Computed values

When a (110)-oriented ordered Ta0.5Nb0.5W surface (space group Fm-3m, no. 225) (11.3 Å thick film) is calculated with r2SCAN+SOC, the work function is 4.76 eV. In experiments on WSSe (P3m1), the optical gap is 1.89 eV (film, 1 layer, 4 K, reflectance contrast and photoluminescence). We ran HSE06+D3(BJ) on a two-dimensional crystal of WSSe (space group Pnma, no. 62) (1 ML) and found that its calculated band-gap energy is 2.18 eV.